DFT results

compound & space group & method & result & observed \\
\hline
theta-Al$_2$Cu & - & DFT-LDA & D(E) averaged from about 0.4 eV below to about 0.4 eV above E$_F$ 0.336 states/eV per atom & - \\
ruthenium & Cmcm & DFT (PBEsol) & D(E) averaged from about 0.4 eV below to about 0.4 eV above E$_F$ 0.803 states/eV per atom; ħω_p (directional average) 8.882 eV; direction-averaged resistivity scaling figure of merit (ρ$_{0λ}$) 4.597 10⁻¹⁶ Ω m² & Ru (P63/mmc): product of resistivity and mean free path = 5.06 10⁻¹⁶ Ω m² (film, by Fuchs' model, Fuchs-Sondheimer fit of resistivity against thickness) \\